Simulation summary

According to hybrid DFT (HSE06), a neutral Se vacancy (V_Se) (site 1 of 3) in Cd₂Hg₂Se₃Te in P1, #1 (32-atom cell) has a calculated max. energy gap near EF of 1.070 eV and a calculated highest occupied to lowest unoccupied eigenvalue gap of 1.070 eV.
At the revTPSS level, Ir substituting for In in zinc-blende InP in F-43m (1 in 16) (remark: doubtful: the moment doesn't fit the electron count, so bands are partly filled on this k-mesh) shows a M_tot per cell of 0.667 μB and a largest local spin magnetic moment μ_spin of 0.233 μB.
At the hybrid DFT (HSE06) level, lutetium orthovanadate (LuVO₄) in C2/c, #15 shows a calculated max. energy gap near EF of 4.134 eV and a calculated highest occupied to lowest unoccupied eigenvalue gap of 4.134 eV. When LuVO4 (I41/amd) is measured, the band gap is 3.87 eV (luminescence excitation spectra).
At the DFT (r2SCAN) level, a (110) film of Fe₄Ir (about 9 Å thick ({310} on the underlying cubic axes), with Mn for the outermost Fe) shows an electronic density of states near the Fermi level (within about 0.2 eV) of 0.653 states/eV per atom, a spin polarization near EF of -22.06 % and a largest local spin magnetic moment μ_spin of 4.101 μB.
At the hybrid DFT (HSE06) level, BiO₄Sc in P2/c, #13 shows a calculated direct band gap of 2.821 eV.
At the r²SCAN+rVV10+SOC level, I₃K₂Rb in P-3m1, #164 (remark: doubtful: it includes the strain energy of another functional's geometry) shows a formation energy from the elements of -1.88 eV per atom.
At the DFT-PBEsol level, Fe at the Cr position (Fe_Cr) in Cr₄MoPt in F-43m, #216 (1 in 16) shows an electronic density of states near the Fermi level (within about 0.4 eV) of 0.925 states/eV per atom.
According to PET-OMat-S (machine-learned potential), Al₃Co₃Hf₂Ru₃Zr in Imm2, #44 has a volume per atom of 14.6 Å3/atom.
According to DFT-PBEsol, Ta4Ru5Zn in P4/mmm has an electronic density of states near the Fermi level (within about 0.4 eV) of 0.835 states/eV per atom.
According to hybrid DFT (HSE06), the (100) surface plane of AgI₄Li₂Na in I-42m, #121 (6.6 Å film) has an electron affinity of 2.98 eV.
At the hybrid DFT (HSE06) level, the (100) surface plane of Al₂EuGa₂ in I4/mmm, #139 (4.2 Å film) shows an electronic density of states near the Fermi level (within about 0.2 eV) of 0.313 states/eV per atom, a spin polarization near EF of 34.51 % and a largest local spin magnetic moment μ_spin of 7.038 μB.
According to mBEEF, the (001) surface plane of AsIrTe in P2₁3, #198 (9.2 Å film) has an electron affinity of 4.95 eV.
At the r²SCAN+D3(BJ) level, a neutral In vacancy in Zr4InGeN2 in P-6m2 (32-atom cell) shows an electronic density of states near the Fermi level (within about 0.4 eV) of 0.462 states/eV per atom.
At the DFT (r2SCAN) level, the (110) surface plane of AuCu₈ in I4/mmm, #139 (10.9 Å film) shows an E_vac − EF of 4.49 eV.
At the DFT-PBEsol level, Al₄As₃InSb₂ in Imm2, #44 shows a calculated direct band gap of 0.816 eV.
According to hybrid DFT (HSE06), a sheet of AtLaO has a calculated max. energy gap near EF of 4.413 eV and a calculated highest occupied to lowest unoccupied eigenvalue gap of 4.413 eV.